Crystal & Space group & Case & Functional & Remark & Calculated band gap Eg [eV] & experimental value \\
\hline
C2 Si1 Ti1 & P6_3mc & - & DFT-HSE06 & - & 1.70 & - \\
Ga2 Hf1 N2 Ti3 & P3m1 & - & DFT-HSE06 & - & 0.00 & - \\
F1 Ga1 S1 & P3m1 & - & HSE06+D3 & - & 4.57 & - \\
As1 Ga3 N2 & P3m1 & biaxially strained by +2% in the (10-10) plane & DFT-r2SCAN & - & 0.00 & - \\
Fe1 Hf2 Rh1 & P4/mmm & - & PBEsol+SOC & - & 0.00 & - \\
S2 Se2 Sn1 Ti1 & Pm & pressure: 2 GPa & rVV10 & - & 0.00 & - \\
Ba2 Sb2 Sr1 & P-3m1 & - & DD-RSH-CAM & - & 0.88 & - \\
tetragonal tungsten trioxide & P4/ncc & uniaxial strain ∥ [110]: +1.5% & DFT-HSE06 & - & 1.75 & unstrained WO3 (P21/c): band gap = 2.8 eV (approximate) \\
CaIn4Bi2 & C2/m & - & DFT-HSE06 & - & 0.00 & - \\
β-gallium telluride & - & - & HSE06+D3(BJ) & - & 0.60 & GaTe (P63/mmc): smallest direct gap = 1.45 eV (film, optical transmission) \\
Al4 Cu1 Si1 & R-3m & - & HSE03 & - & 0.00 & - \\
Ni1 Ti2 & I4/mmm & +2.4% (001) biaxial strain, out-of-plane dimension fixed & rMS-RPBEl & - & 0.00 & - \\
Pt2 Rh1 & I4/mmm & - & HISS & - & 0.00 & - \\
Al1 Fe2 V1 & Fm-3m & - & rSCAN & - & 0.15 & - \\
Pt3 W1 & P6_3/mmc & - & DFT (LDA) & - & 0.00 & - \\
SrY2Al9 & R-3m & on the lattice of LaY2Al9 & DFT (LDA) & - & 0.00 & - \\
Tl2AlH5 & P4/mmm & - & DFT-HSE06 & - & 1.49 & - \\
Ga4 In1 Sb5 & R3m & - & HSE12s & - & 0.49 & - \\
Mg1 Se1 Sn4 Te4 & I4mm & - & HISS & - & 0.25 & - \\
C1 Cu1 V2 & R-3m & constrained to the V2RhC lattice & DFT-HSE06 & - & 0.00 & - \\
Cd1 S1 Se2 Zn2 & Cm & uniaxial strain ∥ [100]: +3% & rev-vdW-DF2 & - & 0.69 & - \\
Sb4Si3GeS4 & I-42m & - & r2SCAN+rVV10 & - & 0.00 & - \\
Ag2HOCl & P4mm & - & MS1 & doubtful: the gap is so narrow that the bands may be crossed or inverted & 0.12 & - \\
Ru1 W3 & Immm & constrained to the V3Ru lattice & optPBE-vdW & - & 0.00 & - \\